L10 PtNi (P4/mmm, no. 123), (201) slab by r²SCAN => work function 4.76 eV
La5Si3 (I4/mcm, no. 140) by r²SCAN => energy of formation -0.67 eV/atom
Bi4TlK5S10 (R-3m, no. 166), neutral Bi monovacancy (V_Bi), μ_Bi at the Bi-rich limit by r2SCAN+rVV10 => defect formation energy 4.01 eV
ordered Ta0.25Nb0.75N (P-6m2, no. 187) by r²SCAN => shear modulus 235 GPa, Young's modulus 572 GPa
SrSO4 (strontium sulfate) (I41/a, no. 88), ion: Mn2+, site: Sr by r2SCAN+U, scaled to measurement => energy of Mn²⁺'s emission from r2SCAN+U 2.30 eV
V3ZnO8 (Iba2, no. 45), element: V by PBEsol+U+V (U and V by linear response) => largest moment of an atom by PBEsol+U+V 0.73 μB
GaZn2Au3Ni2 (P4/nmm, no. 129) by r²SCAN => density 13.26 g/cm³, energy above competing phases 33 meV/atom, cohesive energy 3.39 eV/atom, states at Fermi level 0.37 per eV per atom
GdVO4 (gadolinium vanadate) (Ia-3d, no. 230) by r²SCAN => bulk modulus 98 GPa; vs lab value: GdVO4 (I41/amd): bulk modulus = 114.6 GPa (powder, ultrasonic measurements)
Sr2Ta2O7 (Cmc21) by r²SCAN => electronic permittivity by r2SCAN 4.12
FeScGe (Pnma, no. 62) by r²SCAN => net moment 0.00 μB/atom
W3Te4Se2 (C2/c, no. 15) by r2SCAN+rVV10 => bulk modulus 42 GPa
orthorhombic NiPr2O4 (Cmce, no. 64) by r2SCAN+U => density 7.19 g/cm³, energy above competing phases 11 meV/atom
Pd4LaBaGeSi3 (P4/nmm, no. 129) by r²SCAN => energy of formation -0.82 eV/atom
Si3N4 (C2/m) by r²SCAN => shear modulus 99 GPa, Young's modulus 235 GPa; vs lab value: Si3N4 (phase not stated): shear modulus = 121.4 GPa (ceramic, ultrasonic sound velocity); Si3N4 (β, P63/m): Young's modulus = 310 GPa (ceramic, isotropic polycrystal)
PtIr2Rb2Ge3 (Cmcm, no. 63), (010) slab by r²SCAN => surface energy 0.22 J/m2
ordered In0.5Ga0.5S (Pmn21, no. 31) by r²SCAN => static permittivity that screens a point charge 12.3
Ni3K2Cs2F10 (I4/mmm, no. 139) by r2SCAN+rVV10 => volume 14.7 Å³/atom
Cd16S15 (I-43m) by r2SCAN+rVV10 => energy of formation -0.72 eV/atom
Na4Mo3Te5 (P21/c) by r²SCAN => energy of formation -0.59 eV/atom
Ru3Sc4SrSb (P4/nmm, no. 129) by r²SCAN => mean surface energy of the equilibrium shape 0.77 J/m², share of the equilibrium shape on its main form of face 65 %, flatness of the equilibrium shape 3.73, elongation of the equilibrium shape 1, sphericity of the equilibrium shape 0.70, formation energy of a 5 nm particle -0.601 eV per atom
In19Bi12AgO48 (P-1, no. 2) by r2SCANh => energy of formation -1.46 eV/atom
Ba2BO3I (P-3m1, no. 164) by r2SCAN+rVV10 => energy of formation -2.90 eV/atom
double perovskite strontium aluminum tantalate by r²SCAN => volume 11.8 Å³/atom
AlGaCuRbS4 (C2/c, no. 15) by HSE => theoretical band gap 2.93 eV
WMgN2 (P-6m2, no. 187) by r²SCAN => net moment 0.00 μB/atom
FeSb2Se4 (C2/m, no. 12) by r2SCAN+rVV10 => bulk modulus 31 GPa
Sc2ZrRe5 (R-3m), (02-21) surface by r²SCAN => surface energy 2.72 J/m2
KAlTiGeO6 (C2) by r²SCAN => volume 23.2 Å³/atom
GaNiSi (F-43m, no. 216), H in an interstitial position (H_i) by r²SCAN (remark: in a cell of 12 atoms) => volume that one added H atom takes up 2.8 Å³
Hf2N (Pnnm) by r²SCAN => bulk modulus 199 GPa
BiTe2 (P-3m1, no. 164) by rev-vdW-DF2 => energy of formation -0.09 eV/atom
Ti2BN (Pmma, no. 51) by r²SCAN => bulk modulus 231 GPa